DFT results

HSEsol run on HfS2, sheet, +2% uniaxial strain along a shortest lattice vector, other dimensions held finished: computed band gap = 2.14 eV
MACE-MPA-0 (machine-learned potential) run on BaBiCaO6Y (F-43m) finished: lowest optical phonon at the zone centre (negative if imaginary) = -199.1 cm⁻¹
rigid-ion Morse (force field) run on tetragonal SrZrO3 (I4/mcm) finished: volume = 14.1 Å³ per atom [lab value: SrZrO3 (Pnma): volume 13.79 Å³/atom (diffraction)]
r2SCAN meta-GGA run on ordered Hf0.5Zr0.5O2 (R-3m) finished: computed band gap = 4.02 eV
DFT (PBE) run on Nb2AsP (Pc), +1.5% uniaxial strain along [010] finished: energy relative to the unstrained cell = 3.693 meV/atom, uniaxial stress, positive in tension = 4.828 GPa
PET-MAD-S 1.6 (machine-learned potential) run on Cu5Mg2 (I4/mmm) finished: volume = 13.5 Å³ per atom
DFT-LDA run on C, 2D sheet, -2.4% biaxial strain in its plane finished: energy relative to the unstrained cell = 42.28 meV/atom, mean in-plane stress, positive in tension = -11.17 N/m
r2SCAN meta-GGA run on VTi3Si2Ge2 (Pm) finished: volume = 14.9 Å³ per atom
PBE+D3(BJ) run on 1T-HfSe2 (P-3m1), +1.5% shear strain between [11-20] and [0001] finished: energy relative to the unstrained cell = 0.242 meV/atom, shear stress = 0.214 GPa
DFT (PBEsol) run on GeInO7ScSi (P1), +1.2% biaxial strain in the (001) plane finished: longest distance from In to its first shell of neighbours = 2.327 Å, strain normal to the (001) plane = -1.175 %
MACE-MPA-0 (machine-learned potential) run on In2N5Sc2Y (R3m) finished: lowest optical phonon at the zone centre (negative if imaginary) = 78.07 cm⁻¹
HSE06@PBE run on HfSSe (P2/m), +1% uniaxial strain along [001], other dimensions held finished: computed band gap = 1.23 eV
DFT-LDA run on Al2SeS (P-6m2) finished: volume = 22.3 Å³ per atom
DFT (PBEsol) run on ordered CdSe0.5Te0.5 (R3m) finished: shear modulus (Hill average) = 14.54 GPa, Young's modulus (Hill average) = 39.45 GPa, energy relative to the P3m1 structure = -2.27 meV/atom, Poisson's ratio (Hill average) = 0.357, longitudinal speed of sound in a polycrystal = 3.371 km/s
PBE+U run on FeO8RbTi3 (Cm) finished: volume = 12.2 Å³ per atom
DFT (PBEsol) run on CoGe4NiPd2 (Pm), +2% biaxial strain in the (001) plane, other dimensions held finished: density of states within about 0.2 eV of the Fermi level = 0.350 states/eV per atom, energy relative to the unstrained cell = 11.82 meV/atom, mean in-plane stress, positive in tension = 6.344 GPa
DFT (PBEsol) run on B2Co3Zr (P6/mmm) finished: density = 7.997 g/cm³, mean distance to the nearest neighbour = 2.169 Å, lattice constant a = 4.791 Å, lattice constant c = 3.026 Å, mean distance from the Zr site to its 20 nearest neighbours = 2.832 Å [lab value: a = 4.863, c = 3.043 Å (diffraction)]
B3LYP run on zinc-blende SZn (F-43m) finished: computed smallest direct gap = 3.419 eV [lab value: band gap 3.7 eV (zinc blende)]
r2SCAN meta-GGA run on GaLi2Mg (P63/mmc) finished: density of states within about 0.2 eV of the Fermi level = 0.435 states/eV per atom
DFT-LDA run on Ag2AuIn3 (Amm2) finished: volume = 19.3 Å³ per atom
DFT (PBEsol) run on ZrOs2 (P63/mmc), +2.4% biaxial strain in the (0001) plane finished: volume = 16.9 Å³ per atom [lab value: unstrained ZrOs2 (P63/mmc): volume 16.57 Å³/atom (diffraction)]
DFT (PBE) run on tausonite (O3SrTi) finished: volume = 12.2 Å³ per atom [lab value: volume 11.85 Å³/atom (diffraction)]
r2SCAN meta-GGA run on zinc-blende FeN, +1.5% biaxial strain in the (001) plane finished: density of states within about 0.2 eV of the Fermi level = 0.560 states/eV per atom, mean Fermi velocity = 3.993 10⁵ m/s, energy relative to the unstrained cell = 4.112 meV/atom, mean in-plane stress, positive in tension = 4.458 GPa
vdW-DF run on CdI2-type Se2Sn, -2% biaxial strain in the (0001) plane finished: volume = 29.7 Å³ per atom [lab value: unstrained Se2Sn (P-3m1): volume 25.74 Å³/atom (diffraction)]